Experimentally, unstrained BiVO4 (I41/amd) has a highest zone-centre phonon of 858 cm⁻¹ (Raman). According to GGA-PBE, tetragonal zircon BiVO4 (I41/amd) (-1.2% uniaxial strain along [110]) (remark: without LO-TO splitting) has a maximum zone-center phonon frequency (no LO-TO splitting) of 839 cm-1.
According to LAK, Heusler TiCo2Sn (remark: doubtful: the average over energy may be far from the value at the Fermi level itself, and can even change the other way) has a spin polarization around the Fermi energy of 97.36 %.
At the HSEsol level, InGaAlP3 (P3m1) shows a computed E_gap of 1.90 eV.
At the LDA level, a 2D sheet of molybdenum ditelluride (+4.8% uniaxial strain along a shortest lattice vector) shows an E_vac − E_CBM of 4.16 eV.
Measurements on PbHfO3 (perovskite, Pbam) find a band gap of 3.4 eV (optical measurement). At the GGA-PBE level, PbHfO3 (Amm2) shows a computed lowest direct bandgap of 2.881 eV.
At the PBE+U level, Rb2K2Cr2O5 (P21/c) shows a magnetic moment per atom of 0.55 μB/atom.
Experimentally, SiO2 (α quartz, P3121) has a formation enthalpy of -911 kJ/mol (298.15 K). According to BLYP+D3(BJ), SiO2 (C2) has a formation energy from the elements of -2.65 eV/atom.
According to GGA-PBE, ordered Hf0.25Ti0.25Zr0.5S2 (C222) (+1.5% biaxial strain in the (100) plane) has an a-axis length of 7.002 angstrom, a lattice constant b of 11.27 angstrom, a lattice constant c of 7.200 angstrom, a density of 3.888 g/cm³, an average nearest-neighbour interatomic distance of 2.482 angstrom and a distance from hafnium to the closest atom in its first coordination shell of 2.516 angstrom.
According to GGA-PBE, ordered Cd0.5Zn0.5S (P3m1) has an elastic stiffness coefficient c33 of 113.8 GPa and an elastic stiffness coefficient c44 of 19.55 GPa.
At the PET-OMAD-S (machine-learned potential) level, SnZn4SeTe4 (Cm) shows a minimum optical phonon frequency ω_min at the Γ point (imaginary modes negative) of -51.80 cm-1.
According to WC, octalithium plumbate (R-3) (-1.6% uniaxial strain along [0001]) has a computed lowest direct bandgap of 2.674 eV.
According to PET-OMAD-S (machine-learned potential), L12 Pd3Au (+1% biaxial strain in the (110) plane) has a minimum optical phonon frequency ω_min at the Γ point (imaginary modes negative) of 123.3 cm-1.